DFT results

ordered Ba$_{0.5}$Sr$_{0.5}$Bi$_2$O$_6$ (C2/m), +0.8% biaxial strain in the (001) plane by DFT-PBEsol → calculated smallest direct gap 1.480 eV
n = 2 Ruddlesden–Popper Ba$_3$Hf$_2$S$_7$, +3.6% shear strain between [110] and [001] by DFT (r2SCAN) → mean electron mass 0.28 electron masses
Y2MnNi4P3 (P-4m2) by MACE-MPA-0 (machine-learned potential) (remark: without LO-TO splitting) → top optical phonon 359 cm⁻¹
Au$_7$Mn (I4/mmm) by SevenNet-l3i5 (machine-learned potential) → energy of formation 0.03 eV per atom
SiY$_3$ (R-3m) by DFT (r2SCAN) → density of states within about 0.2 eV of the Fermi level 1.709 states/eV per atom, mean Fermi velocity 2.186 10⁵ m/s
Mg4SSe2Te (C222), +1.6% uniaxial strain along [001] by revTPSS → mean electron mass 0.22 electron masses
2H-SeZn, -3% uniaxial strain along [11-20] by DFT (r2SCAN) → mean electron mass 0.13 electron masses [experimental value: unstrained SeZn (F-43m): electron mass 0.13 m_e]
O$_3$W (P-42$_1$m), -2.4% uniaxial strain along [001], other dimensions held by hybrid DFT (HSE06) → calculated band gap 2.67 eV [experimental value: unstrained O3W (P21/c): band gap 2.6 eV (bulk)]
Br$_4$CdGe (C2/m) by GW (G0W0 from HSE06) → calculated smallest direct gap 4.359 eV
Hg$_2$MgTe$_6$Zn$_3$ (Pmm2) by PET-OMat-S (machine-learned potential) (remark: without LO-TO splitting) → top optical phonon 272 cm⁻¹
La4CoBi2 (Cmmm) by DFT (r2SCAN) → calculated band gap 0.00 eV
I$_5$RbZn$_2$ (C2) by AM05 → calculated band gap 3.10 eV
Sb2Ga2STe5 (Cm) by DFT-PBEsol → density of states within about 0.2 eV of the Fermi level 0.160 states/eV per atom
C$_{10}$H$_4$Br$_2$N$_4$S$_4$ (P2$_1$/c), at 1 GPa by r2SCAN+rVV10 → hole mass (harmonic mean over directions) 1.086 m_e
WC-type CV by PBEsol+SOC → net moment 0.32 μB per atom
Cs4CdIn2Cl12 (R-3m), on the lattice of Cs4CdBi2Cl12 by DFT-PBEsol (remark: doubtful) → hole mass (harmonic mean over directions) 1.984 m_e